Simulation summary

Compound, Symmetry, Case, lab value, Method, Remark, Result
titanium vanadium carbide (TiV₂C₃), No. 71, -, -, PBEsol, -, formation enthalpy -0.7 eV per atom
tantalum oxide (TaO₂), No. 141, "(110) surface, film 7.1 angstroms in thickness", -, PBEsol, doubtful, vacuum work function 3.7 eV
indium gallium aluminum nitride (In₄Ga₃AlN₈), No. 6, -, -, PBE, -, theoretical bandgap 0.4 eV
tetragonal ZrOS, P4/nmm, "(100) surface, 5.4 Å film", -, HSE06@PBE, -, ionization potential 6.2 eV
Ba-Al-Pb compound Ba₅Al₅Pb, No. 187, "neutral point defect Pbᵢ, calculated in a cell of 33 atoms", -, PBE, -, electronic density of states near the Fermi level (within about 0.4 eV) 0.473 states/eV per atom
TiTaRu2, P4/mmm, "(110) surface, 4.3 Å film", -, LDA, -, vacuum work function 4.6 eV
MnNiAs₂O₆, No. 160, -, -, PBEsol, -, volume per atom 12 A^3/atom
Pb₂Ge₂SSeTe₂, No. 25, -, -, HSE06, doubtful: it includes the strain energy of another functional's geometry, mixing enthalpy with respect to Pmm2 Pb₄SSeTe₂ and Pmm2 Ge₄SSeTe₂ 27.21 meV atom⁻¹
MgCdZn2O4, Pm, -, -, PBE, -, theoretical largest eigenvalue gap in the neighborhood of the Fermi level 0.860 eV; theoretical E_gap (HOMO-LUMO) 0.860 eV
K2BrCl, P4/mmm, "neutral Br vacancy, 32-atom cell", -, r2SCAN, -, mean outward relaxation of the nearest neighbours around the defect -0.009 Å; largest displacement of a host atom 0.033 Å
δ-WN, No. 187, "(112̄0) surface, film 5.7 angstroms in thickness", -, r2SCAN, -, total DOS at the Fermi energy 0.168 states/eV per atom
yttrium scandium nitride (YSc₂N₃), No. 164, "(101̄0) surface, film 8.5 angstroms in thickness", -, PBEsol, -, surface energy per unit area 3.1 J/m^2
Ba-Sn compound BaSn₃, No. 194, "(0001) surface, film 5.4 angstroms in thickness", "bulk BaSn3 (P63/mmc): band gap 0 eV (metallic, no gap)", PBE+D3(BJ), -, theoretical bandgap 0.0 eV
Fe3Ni2, C2/m, -, "Fe0.6Ni0.4 (alloy, Fm-3m): saturation moment per atom 1.673 μB (5 K, SQUID magnetometry)", PBEsol, -, magnetic moment 1.8 μ_B/atom
Au₃NbSe₂S₂, No. 35, -, -, PET-OMAD-S (machine-learned potential), -, Hill-averaged shear modulus GH 18.71 GPa; polycrystalline Young's modulus (Hill) 48.28 GPa; largest normal-mode wavenumber at the simulation cell's Brillouin-zone center 369.4 cm-1
Ge7Si3, Cm, "P substituting for Si (site 1 of 3), 1 in 9", -, optB88-vdW, doubtful: it includes the strain energy of another functional's geometry, substitutional energy 0.5 eV
WZ InP, -, -, "InP (P63mc): band gap 1.42 eV (nanostructure, 300 K, photoluminescence)", HSEsol, -, theoretical largest eigenvalue gap in the neighborhood of the Fermi level 1.287 eV; theoretical E_gap (HOMO-LUMO) 1.287 eV
Ga-Sn compound GaSn, -, "film, in (100) orientation,, ~11 Å thick, outermost Sn replaced by Pb", -, PBE, -, mean nearest-neighbor separation 3.051 Å; separation of the outermost nuclei along the surface normal 9.606 Å; nearest-neighbor distance between a substituted site and the rest of the film 3.070 Å
HfTe2, P-3m1, "sheet, 1 layer", -, PET-OMAD-S (machine-learned potential), doubtful: it includes the strain energy of another functional's geometry, formation enthalpy -0.8 eV per atom
AlPO₄, No. 4, "(001) surface, film 4.5 angstroms in thickness", -, revPBE+D3(BJ), doubtful: it includes the strain energy of another functional's geometry, surface energy per unit area 0.6 J/m^2
alpha-VSO₅, No. 85, "neutral point defect Vac_O (1-fold site), calculated in a cell of 28 atoms", -, HSE06, doubtful, theoretical largest eigenvalue gap in the neighborhood of the Fermi level 2.117 eV
aluminum indium gallium selenide (AlIn₂GaSe₄), No. 23, -, -, PBEsol, -, formation enthalpy -0.3 eV per atom
aluminum tantalum oxide (AlTaO₄), No. 65, -, -, PBEsol, -, static εr 40
GaAl₅P₄Sb₂, No. 8, -, -, rSCAN, -, theoretical largest eigenvalue gap in the neighborhood of the Fermi level 0.647 eV; theoretical E_gap (HOMO-LUMO) 0.647 eV
Tl, -, "film, in (0001) orientation,, thickness t ≈ 14 Å", -, PBE, -, lattice parameter a 3.618 Å; mean nearest-neighbor separation 3.455 Å; separation of the outermost nuclei along the surface normal 11.05 Å
tantalum niobium germanide (Ta₂NbGe₆), No. 21, "(001) surface, film 13.6 angstroms in thickness", -, r2SCAN, doubtful: it includes the strain energy of another functional's geometry, surface energy per unit area 1.9 J/m^2
Pt₃SSe₅, No. 8, -, -, r2SCAN+D3(BJ), "doubtful: the average over energy may be far from the value at the Fermi level itself, and can even change the other way", electronic density of states near the Fermi level (within about 0.4 eV) 0.165 states/eV per atom
gallium aluminum arsenide (GaAl₂As₃), No. 119, "(100) surface, film 6.1 angstroms in thickness", -, PBE, -, surface energy per unit area 0.7 J/m^2
SC16 GaAs, No. 205, -, "GaAs (cubic, F-43m): density 5.32 g/cm³ (298 K)", r2SCAN, -, lattice parameter a 6.961 Å; theoretical density 5.696 g/cm³; mean nearest-neighbor separation 2.415 Å; minimum interatomic distance 2.415 Å
Pt-Al compound Pt₂Al₃, No. 164, -, -, LDA, -, electronic density of states near the Fermi level (within about 0.4 eV) 0.190 states/eV per atom
GeSi₃O₈, No. 47, "point defect Cl_O (site 4 of 4), 12.5% Cl substitution", -, PBE, -, lattice parameter a 2.771 Å; cell length c 6.266 Å; mean dopant–neighbour distance over the 3 closest atoms 2.439 Å; lattice volume change on a per-atom basis 38.79 %
Hf2S2SeTe, Pm, "sheet, 1 layer", -, rev-vdW-DF2, doubtful, electron affinity (EA) 5.1 eV